| formula | space group | system | experiment | theory | remark | result |
|---|---|---|---|---|---|---|
| intermetallic Hf₂RuAu | No. 225 | cell parameters taken from Hf₂RuCu | - | DFT-LDA | - | DOS near EF (about ±0.2 eV) 0.696 states/eV per atom; average Fermi velocity 5.467 10⁵ m/s |
| intermetallic BaSrCuGa | No. 160 | - | - | PET-MAD-S 1.6 (machine-learned potential) | - | V/N 35.3 Å^3/atom |
| Ti₂Sn₃S₁₀ (titanium tin sulfide) | No. 164 | - | - | HSE06+D3(BJ) | - | E_f -0.98 eV per atom |
| YScSe2O6F2 | Pm | - | - | DFT (PBEsol) | without LO-TO splitting | highest Γ-point phonon frequency 852 cm⁻¹ |
| Zr₃S₃SeTe₂ | No. 157 | - | - | rVV10 | - | lowest q = 0 optical phonon frequency ν_opt (minus sign if imaginary) 68.86 cm⁻¹ |
| CsPbBr3 | R-3c | +3% biaxial strain in the (0001) plane | - | TASK | - | theoretical Eg^dir 3.371 eV |
| Tl2BiOF5 | I4mm | - | - | HSE06 hybrid DFT | - | V/N 21.3 Å^3/atom |
| Na₃HgF₆ (sodium mercury fluoride) | No. 146 | under an applied pressure of 16 GPa | - | BLYP | - | V/N 11.8 Å^3/atom |
| Ta | Im-3m | +2.4% uniaxial strain along [111] | unstrained Ta (Im-3m): resistivity 13.5 μΩ cm (bulk) | r2SCAN meta-GGA | doubtful: two programs disagree under PBEsol | intrinsic resistivity at 300 K 15.7 μΩ cm |
| Mg₂CdCuS₄ (magnesium cadmium copper sulfide) | No. 160 | - | - | r2SCAN meta-GGA | - | lowest q = 0 optical phonon frequency ν_opt (minus sign if imaginary) -69.45 cm⁻¹ |
| NbW2S4Te2 | Cm | at 3 GPa | - | HISS | - | DOS near EF (about ±0.2 eV) 0.260 states/eV per atom |
| intermetallic Ta₃Nb₃Pt₂ | No. 25 | - | - | HSE06 hybrid DFT | - | DOS near EF (about ±0.2 eV) 0.797 states/eV per atom |
| MgC2 | C2/m | - | - | PET-MAD-S 1.6+D3(BJ) (machine-learned potential) | without LO-TO splitting | highest Γ-point phonon frequency 1916 cm⁻¹ |
| InGaPSb | No. 25 | - | - | HSE06 hybrid DFT | - | E_f -0.24 eV per atom |
| CdHg5Te6 | P31m | - | - | optB86b-vdW | doubtful: it includes the strain energy of another functional's geometry | E_f -0.11 eV per atom |
| tetradymite-type Sb₂SeTe₂ | - | under an applied pressure of 1 GPa | Sb2SeTe2 (R-3m) at ambient pressure: volume 30.32 Å³/atom (302 K, diffraction) | PBEsol+D3(BJ)-ATM | - | V/N 27.8 Å^3/atom |